DFT results

At the GLLB-SC level, Nb₂SnO₆ (P3̄m1) shows a calculated energy gap of 1.88 eV. In experiments on Nb2SnO6 (C2/c), the optical gap is 2.33 eV (roughly, with about 2.45 eV in most powders from a flux, at an unstated temperature, by diffuse reflectance).

According to r2SCAN, HfTi7Si7Ge (Pm) (+3% biaxial strain in the (001) plane) has a DOS within ~0.4 eV of E_F of 0.403 states/eV per atom, an energy difference ΔE with respect to the unstrained lattice of 25.11 meV per atom and a half-trace of the in-plane stress tensor (compression negative) of 8.402 GPa.

At the MACE-MPA-0 (machine-learned potential) level, PbSnHfNbO₆ (F4̄3m) (remark: without LO-TO splitting) shows a highest optical phonon frequency at Γ of 714 cm⁻¹.

At the PW91 level, Co₃NiSi₈ (Pmmm) (+2% uniaxial deformation along [001]) shows a calculated energy gap of 0.00 eV.

According to revTPSS, HfZrTi2O8 (Cmm2) (remark: doubtful: it includes the strain energy of another functional's geometry) has an E_form of -3.20 eV/atom.

According to TPSS, cubic nickel(II) oxide (-1.5% isotropic strain within the (001) plane) (remark: not the ground state) has a DOS within ~0.2 eV of E_F of 0.298 states/eV per atom, a ⟨v_F⟩ of 2.779 10⁵ m/s, an electron spin polarization in an energy window around E_F of 11.88 % and a maximum local spin moment of 1.576 μB. Experiment gives unstrained NiO (Fm-3m) an ordered moment of 2.2 μB (for Ni, 300 K, magnetic X-ray scattering).

At the PBE0 level, In₂AsP (P4̄m2) shows a calculated direct gap E_g,dir of 1.281 eV.

According to LDA, AlSb (aluminum antimonide) has an atomic volume of 28.4 A^3/atom. In the lab, it shows a volume of 28.86 Å³/atom (diffraction).

According to GFN1-xTB (tight binding), GaAlAs₂ (P3m1) has a lowest optical phonon frequency at Γ (imaginary shown as negative) of 43.31 cm⁻¹.

At the PBEsol+D3(BJ) level, Mg₂Cd₂S₃Se (Cmmm) (-1% isotropic strain within the (010) plane) shows an atomic volume of 18.6 A^3/atom.

According to Stillinger-Weber (force field), a 2D sheet of MoSeTe (biaxially strained in plane by +1%) (remark: without LO-TO splitting) has a highest optical phonon frequency at Γ of 379 cm⁻¹.

At the SevenNet-l3i5 (machine-learned potential) level, LaScAl2O6 (I-42m) (remark: without LO-TO splitting) shows a highest optical phonon frequency at Γ of 726 cm⁻¹.